Calculated properties

crystal; symmetry; system; method; remark; result; experiment
RbAuSe; Cmcm; +1.5% biaxial strain in the (001) plane; DFT-LDA; -; average volume per atom 29.8 Å3/atom; unstrained RbAuSe (Cmcm): volume 31.76 Å³/atom (diffraction)
tetragonal ZrO2; P42/nmc, No. 137; uniaxial strain ε = +2% along [001]; HSE06@PBE; -; theoretical min. direct gap 6.246 eV; ZrO2 (tetragonal, P42/nmc): smallest direct gap 5.87 eV (film, nanostructure, 5 nm layers in Al2O3 nanolaminate, Al2O3 absorption subtracted, optical transmission and reflection)
monoclinic ScGaAl2N4; Cm, No. 8; -; PET-OMat-S (machine-learned potential); -; average volume per atom 11.9 Å3/atom; -
Ge4NF4Cl; Cm; -; rVV10; -; "calculated density 3.421 g cm⁻³; average nearest-neighbor distance 1.997 angstrom; a-axis length 10.16 angstrom; unit cell dimension b 8.058 angstrom; lattice parameter c 4.935 angstrom; β (conventional cell) 91.42 °"; -
orthorhombic LiGaO2; Pna21, No. 33; ε_biax = -1% in the (010) plane; DFT (PBE); -; electron band mass 0.40 mₑ; -
tetragonal Sr2MnCoO6; P4/mmm, No. 123; -; PBE+U; -; net spin moment 0.58 Bohr magnetons per atom; -
Sr2ZrRuO6; I4/m; -2.4% biaxial strain in the (100) plane, other dimensions held; DFT (PBE); -; net spin moment 0.20 Bohr magnetons per atom; -
NaFeSn2O6; C2/c; -0.8% biaxial strain in the (001) plane; r2SCAN meta-GGA; not the ground state; average volume per atom 13.7 Å3/atom; -
trigonal MoReSe3Te; P3m1, No. 156; pressure: 3 GPa; rev-vdW-DF2; -; theoretical Eg 0.00 eV; -
monoclinic Y2ScIn3N6; C2, No. 5; uniaxially strained by +2.4% along [001], zero transverse strain; PET-MAD-S 1.6 (machine-learned potential); -; "E_strained − E_unstrained 7.216 meV per atom; stress along the uniaxial loading direction (positive for tension) 7.136 GPa"; -
MoSi3C4; P3m1; -; DFT (PBE); -; average volume per atom 11.1 Å3/atom; -
TaVCN; R3m; -; DFT (PBE); -; "average DOS within approximately ±0.2 eV of the Fermi level 0.434 states/eV per atom; average band velocity magnitude at EF 4.625 10⁵ m/s"; -
Zn2SeS; P3m1; +2% uniaxial strain along [11-20], other dimensions held; r2SCAN+D3(BJ)-ATM; -; "E_strained − E_unstrained 2.990 meV per atom; stress along the uniaxial loading direction (positive for tension) 2.257 GPa"; -
Mg2ZnCd3SSe5; P3m1; -; DFT (PBE); -; formation energy -0.83 eV per atom; -
trigonal Sn2GeC; P3m1, No. 156; -; WC; -; average band velocity magnitude at EF 4.180 10⁵ m/s; -
NbWVSi6; Fmm2; -; MACE-MPA-0 (machine-learned potential); -; bulk modulus K 225 GPa; -
TiPBr; -; sheet, +1.5% in-plane uniaxial strain perpendicular to the shortest lattice vector; DFT (PBEsol); -; workfunction 5.44 eV; -
Ni4AuCuSn2; Amm2; +1% uniaxial strain along [100], other dimensions held; DFT (PBE); -; average DOS within approximately ±0.2 eV of the Fermi level 0.588 states/eV per atom; -
Nb5N6; P63/mcm; -0.8% biaxial strain in the (10-10) plane; DFT (PBE); -; average volume per atom 11.1 Å3/atom; unstrained Nb5N6 (P63/mcm): volume 11.02 Å³/atom (diffraction)
monoclinic Mg4ZnCdO6; Pm, No. 6; (001) plane strained biaxially by +1%, remaining dimensions unchanged; DFT (PBEsol); -; "E_strained − E_unstrained 2.337 meV per atom; average in-plane stress (tensile positive) 3.670 GPa"; -
tetragonal ordered Sn0.75Ge0.25O2; I-42m, No. 121; pressure: 15 GPa; PBE0; -; theoretical Eg 4.05 eV; -
CoPdSi4; R-3m; -3% uniaxial strain along [0001]; PET-MAD-S 1.6 (machine-learned potential); -; average volume per atom 14.0 Å3/atom; -
monoclinic ordered Sc0.5In0.5N; P2/m, No. 10; -; DFT (PBEsol); -; "a-axis length 5.544 angstrom; unit cell dimension b 3.236 angstrom; lattice parameter c 7.920 angstrom; calculated density 6.585 g cm⁻³; average nearest-neighbor distance 2.253 angstrom; β (conventional cell) 90.80 °"; -
CaPb; P4/mmm; -; PET-OMat-S (machine-learned potential); -; average volume per atom 30.2 Å3/atom; -